{"compound": "ScBi2InO6", "space_group": "R-3", "method": "MACE-MPA-0 (machine-learned potential)", "bulk modulus [GPa]": 91}
{"compound": "zinc blende cadmium selenide", "space_group": "F-43m", "experimental value": "CdSe (wurtzite, P63mc): bulk modulus 53 GPa", "method": "PBEsol", "bulk modulus [GPa]": 52}